Simulation summary

Task: estimate the PBE result for ordered Sn1.5Ge0.5C in I-4m2.
Answer: mean atomic volume 20.3 Å³/atom

Task: estimate the PET-OMAD-S (machine-learned potential) result for Ga3InPSb3 in R3m.
Answer: heat of formation -0.12 eV atom⁻¹

Q: What does PET-MAD-S 1.6 (machine-learned potential) give for wurtzite indium(III) phosphide in P63mc?
A: The mean atomic volume is 25.7 Å³/atom.
In the lab, InP (F-43m) shows a volume of 25.27 Å³/atom (diffraction).

Task: estimate the AM05 result for SnZrSr2O6 in P4/mmm (remark: doubtful).
Answer: m_h* (harmonic average over directions) 1.162 m0

Q: What does WC give for Sc2AlN3 in P-3m1?
A: The m_h* (harmonic average over directions) is 0.432 m0.

Q: What does PBE give for ordered In0.5Al0.5N in Cm ([010] axis strained uniaxially by +1.2%)?
A: The conduction-band effective mass is 0.16 m0.

Task: estimate the r2SCAN result for Ni4MgO6 in Cmcm.
Answer: highest spin magnetic moment among all atomic sites 1.410 Bohr magnetons

Task: estimate the LDA result for Pb3CGe2 in P3m1.
Answer: mean atomic volume 25.1 Å³/atom

Q: What does PBE give for ordered Ge0.3Si0.7 in R3m?
A: The conduction-band effective mass is 0.28 m0.

Task: estimate the PBE result for L12 MnNi3 in Pm-3m (-2% uniaxial strain along [111]).
Answer: net magnetic moment μ 1.19 μ_B/atom
In experiments on unstrained MnNi3 (Cu3Au(L1_2) type, ordered, Pm-3m), the saturation moment per atom is 1.1 μB (extrapolated to 0 K, highest reported value).

Q: What does PET-MAD-S 1.6+D3(BJ) (machine-learned potential) give for Al2O3 (aluminum oxide) in R3m ([0001] axis strained uniaxially by +2.4%) (remark: without LO-TO splitting)?
A: The highest Γ-point phonon frequency is 890 cm⁻¹.
Experimentally, unstrained Al2O3 (corundum, R-3c) has a highest zone-centre phonon of 751 cm⁻¹ (ceramic, Raman backscattering).

Q: What does HSEsol give for NiMn2O3 in P-3m1?
A: The net magnetic moment μ is 0.00 μ_B/atom.

Q: What does PBEsol give for PtTi3Si4 in Pm?
A: The minimum first-shell distance around Si is 2.429 angstrom and the maximum first-shell bond length around silicon is 2.777 angstrom.

Task: estimate the r2SCAN result for Zr3Ag in Pm-3m (-1.5% biaxial strain in the (001) plane).
Answer: mean atomic volume 21.0 Å³/atom
As measured, unstrained Zr3Ag (P4/mmm) has a volume of 20.78 Å³/atom (diffraction).

Q: What does rigid-ion Morse (force field) give for ScAlO3 (scandium aluminate) in R3c (pressure: 2 GPa) (remark: without LO-TO splitting)?
A: The highest Γ-point phonon frequency is 836 cm⁻¹.

Task: estimate the rev-vdW-DF2 result for WPbSe4 in P2/m (same cell size and shape as SnWSe4).
Answer: density of states N(E) averaged over approximately E_F ± 0.2 eV 0.346 states/eV per atom

Task: estimate the PBEsol result for Co2Li in P63/mmc (treated as non-magnetic).
Answer: mean atomic volume 11.2 Å³/atom

Q: What does rev-vdW-DF2 give for WMoTe4 in P-6m2?
A: The length of lattice vector a is 3.549 angstrom, the unit cell dimension c is 14.10 angstrom, the ρ_calc is 8.529 g/cc, the average distance from each atom to its closest neighbor is 2.741 angstrom, the minimum first-shell distance around Mo is 2.738 angstrom and the maximum first-shell bond length around molybdenum is 2.738 angstrom.

Q: What does PET-OMat-S+D3(BJ) (machine-learned potential) give for Cu2BiSbS4 in P21/m (-1.2% uniaxial strain along [010])?
A: The mean atomic volume is 20.6 Å³/atom.

Q: What does rev-vdW-DF2 give for PbZrO3 (PZO) in P4mm (same cell size and shape as PbTiO3) (remark: without LO-TO splitting)?
A: The highest Γ-point phonon frequency is 723 cm⁻¹.

Q: What does MACE-MPA-0 (machine-learned potential) give for InSc6N7 in R-3m (biaxially strained by +3% in the (0001) plane, cell otherwise fixed)?
A: The energy difference ΔE with respect to the unstrained lattice is 30.61 meV atom⁻¹ and the ⟨σ_∥⟩ (tension positive) is 13.18 GPa.

Task: estimate the PBE result for ErLaPAs in R3m ([0001] axis strained uniaxially by +0.5%).
Answer: average strain perpendicular to the loading direction -0.152 %

Task: estimate the PBEsol result for Ti2HfN3 in I4/mmm.
Answer: density of states N(E) averaged over approximately E_F ± 0.2 eV 0.367 states/eV per atom

Q: What does HSE06@PBE give for CdCl2 (cadmium(II) chloride) in Pnnm (same cell size and shape as CaCl2)?
A: The calculated E_g^dir is 3.543 eV.
In the lab, unstrained CdCl2 (R-3m) shows a band gap of 6.4 eV (single crystal, near-normal-incidence reflectance).